KMgAs in P4/nmm, #129 by HSE06 hybrid DFT → calculated lowest direct bandgap 1.99 eV
Mg2TaN3 in C2/c, #15 by r2SCAN meta-GGA → modulus of rigidity 161 GPa, Young's modulus (Y) 384 GPa
TeO2 in P212121 by G0W0 with spin-orbit coupling → calculated VBM–CBM gap 4.46 eV; vs measured: TeO2 (amorphous): optical gap 3.37 eV
TaVH3 in P4/nmm, #129, compare: mixture by PBE against the same mixture → E(compound) − E(competing-phase mixture) in DFT-PBE 10 meV/atom
ScFeGa5 in P4/mmm, #123 by r2SCAN meta-GGA → charge-current spin polarization Pj (majority spin positive) 0.0 %, smallest principal plasma frequency 2.96 eV, ħω_p (largest principal component) 3.54 eV, product of bulk resistivity and electron mean free path 25.5 10⁻¹⁶ Ω m², ρλ along the best axis 19.7 10⁻¹⁶ Ω m², worst-axis ρλ product 29.9 10⁻¹⁶ Ω m²
AgI (silver iodide) in Cmcm, #63 by r2SCAN meta-GGA → V/N 30.0 A^3/atom; vs measured: AgI (P6mm): volume 34.45 Å³/atom (diffraction)
Ba2BeCl6 in Fm-3m, #225 by r2SCAN+rVV10 → ρ_calc 3.94 g cm⁻³, E_hull (compound itself excluded from the hull) 109 meV/atom, cohesive energy Ec 4.29 eV/atom
BeB2S4 in Pc, #7 by GW (G0W0 from r2SCAN) → calculated VBM–CBM gap 4.25 eV
KLaSe2 in P63/mmc, #194 by r2SCAN+rVV10 → ρ_calc 4.36 g cm⁻³, E_hull (compound itself excluded from the hull) 10 meV/atom, cohesive energy Ec 4.73 eV/atom
SrAg5In in I-4m2 by r2SCAN meta-GGA → ρ_calc 8.39 g cm⁻³, E_hull (compound itself excluded from the hull) 9 meV/atom, cohesive energy Ec 2.85 eV/atom, density of states at the Fermi energy 0.37 per eV per atom
Ba2OI2 in P42/m, #84 by HSE06 hybrid DFT → calculated lowest direct bandgap 3.61 eV
Cd3Se2Br2 in Pmc21 by r2SCAN+rVV10 → E_f -0.80 eV/atom